First-principles data

LuTi2Ge (space group Cmcm) by r²SCAN -> V/N 19.3 Å^3/atom
Li2PdCl6 (space group R-3) by vdW-DF-cx -> V/N 20.6 Å^3/atom
AcRu2Si2 (space group I4/mmm) by GGA-PBE -> V/N 19.0 Å^3/atom
Li7Al3O8 (space group P-1) by r²SCAN -> V/N 9.4 Å^3/atom
Ca3La8N9H2 (space group C2/m) by r2SCAN+rVV10 -> V/N 17.8 Å^3/atom
LuRu3C (space group Pm-3m) by r²SCAN -> V/N 13.8 Å^3/atom
ThN2H2 (space group Pa-3) by r2SCAN+rVV10 -> V/N 11.1 Å^3/atom
Ba2AcNbO6 (space group R-3) by r²SCAN -> V/N 16.8 Å^3/atom
defect chalcopyrite cadmium gallium selenide (space group I-4) by optB86b-vdW -> V/N 25.8 Å^3/atom; vs measured: volume = 25.28 Å³/atom (diffraction)
ThNCl (thorium nitride chloride) (space group P4/nmm) by r2SCAN+D4 -> V/N 19.3 Å^3/atom
SrPbTi2O6 (space group R3) by r²SCAN -> V/N 12.2 Å^3/atom
Sr2CuFeO5 (space group Pmmm) by r2SCAN+U -> V/N 12.5 Å^3/atom
Co2Ni3Al4 (space group I4/mmm) by r²SCAN -> V/N 11.7 Å^3/atom
LaRuSn (space group P4/nmm) by r²SCAN -> V/N 25.3 Å^3/atom
LiCe2N3 (space group Immm) by r2SCAN+rVV10 -> V/N 14.9 Å^3/atom
LiF (lithium fluoride) (space group Fm-3m) by r²SCAN -> V/N 7.9 Å^3/atom; vs measured: volume = 8.17 Å³/atom (diffraction)
Sc2NCl2 (space group R-3m) by r2SCAN+rVV10 -> V/N 17.0 Å^3/atom
Sc2Mg2Rh7P6 (space group Pn-3m) by r²SCAN -> V/N 14.5 Å^3/atom
NbMoO5Cl (space group P21/m) by r2SCAN+rVV10 -> V/N 14.5 Å^3/atom
SrAlGe (space group P-6m2) by GGA-PBE -> V/N 25.8 Å^3/atom
NaLi2Au (space group Fm-3m) by r²SCAN -> V/N 17.8 Å^3/atom
TiSe3 (space group P21/m) by vdW-DF-cx -> V/N 24.2 Å^3/atom
CsLi3Pt6 (space group P6/m) by r²SCAN -> V/N 19.2 Å^3/atom
fluorite-type AuGa2 by GGA-PBE -> V/N 20.0 Å^3/atom; vs measured: volume = 18.57 Å³/atom (diffraction)
UWO6 (space group P4) by r²SCAN -> V/N 15.6 Å^3/atom
KBaScSi2O7 (space group P21/m) by r²SCAN -> V/N 13.9 Å^3/atom
TiP2 (titanium diphosphide) (space group I4/mcm) by r²SCAN -> V/N 15.1 Å^3/atom
LiBe4AlN4 (space group P21/m) by r²SCAN -> V/N 7.1 Å^3/atom
RaBaO2 (space group R-3m) by r²SCAN -> V/N 22.4 Å^3/atom
BaMn2O3 (space group Immm) by r2SCAN+U -> V/N 14.2 Å^3/atom; vs measured: volume = 14.23 Å³/atom (diffraction)
Sc2Rh5B2Te (space group P4/mbm) by GGA-PBEsol -> V/N 13.8 Å^3/atom
MgBH (space group R-3m) by r²SCAN -> V/N 10.0 Å^3/atom